Simulation summary

* Nb4C2SiGe [P-6m2], (11-20) surface, 4.8 Å film: DFT-HSE06 density of states N(E) averaged over approximately E_F ± 0.2 eV 0.278 states/eV per atom
* Ca3Pd4Sn2 [C2/m], Si substituting for Sn, 1 in 8: DFT-HSE06 (remark: doubtful: it includes the strain energy of another functional's geometry) substitutional energy 0.22 eV
* Ag6Au5Cu [No. 71], (001) facet, thickness t = 6.0 Å: rev-vdW-DF2 (remark: doubtful) density of states N(E) averaged over approximately E_F ± 0.2 eV 0.352 states/eV per atom
* CaLi4P2 [No. 12]: DFT-r2SCAN mean atomic volume 16.5 Å³/atom
* Ga2RuSc4Zn [No. 166]: DFT (LDA) density of states N(E) averaged over approximately E_F ± 0.4 eV 0.502 states/eV per atom
* ordered SnS1.5Te0.5, neutral vacancy on the S sublattice (V(S)) (site 1 of 2) in a sheet, 36-atom host supercell: DFT-r2SCAN thickness t measured between outermost atomic centres 3.992 Å, average outward movement of the atoms coordinating the defect site 0.156 Å, max. displacement of host atoms 0.475 Å
* Br6K2V [No. 12], (110) facet, thickness t = 11.7 Å: WC WF 5.57 eV
* Cr3Si [Pm-3n]: r2SCAN+rVV10 mean atomic volume 11.2 Å³/atom [experiment: volume 11.81 Å³/atom (diffraction)]
* Pd2Au3In8 [Cmmm], (010) surface, 13.0 Å film: DFT (LDA) specific surface energy 1.20 J m-2
* Ni3RuTi4 [No. 123]: DFT-r2SCAN unit-cell parameter a 4.268 Å, lattice parameter c 5.987 Å
* Hf2Pt2AlSb [I-42d]: DFT-r2SCAN average electron effective mass 0.74 m_e
* In2Se [P21/m]: DFT-r2SCAN density of states N(E) averaged over approximately E_F ± 0.4 eV 0.251 states/eV per atom, Hill shear modulus 21.19 GPa, VRH Young's modulus 53.57 GPa, Voigt-Reuss-Hill Poisson ratio ν_VRH 0.264, isotropic aggregate V_P 3.221 km s⁻¹, polycrystalline transverse sound velocity 1.824 km s⁻¹
* Cu4Ge4U3 [No. 12], Ge-site Pb (Pb(Ge)) (6-fold site), 1 of 12 replaced: v2-sregTM density of states N(E) averaged over approximately E_F ± 0.4 eV 0.892 states/eV per atom, spin polarization P close to the Fermi level 68.13 %, total spin moment per cell 22.44 μB, largest atomic spin magnetic moment 2.350 μB
* K3ReH6 [Fm-3m], Rb substituting for K (6-fold site), 1 in 12: MS-PBEl (remark: doubtful: the cells may differ in a second way, such as a distortion that only some of them made, so their differences needn't come from the stated change) substitutional energy 0.18 eV
* SrMoF6 [Fm-3m], O substituting for F, 1 in 24: DFT-r2SCAN (remark: doubtful: the cells may differ in a second way, such as a distortion that only some of them made, so their differences needn't come from the stated change) substitutional energy -0.18 eV
* lithium hexafluorotitanate [No. 162], neutral vacancy on the Li sublattice (V(Li)), 27-atom supercell, elemental reference states: SevenNet-l3i5 (machine-learned potential) defect formation energy 6.25 eV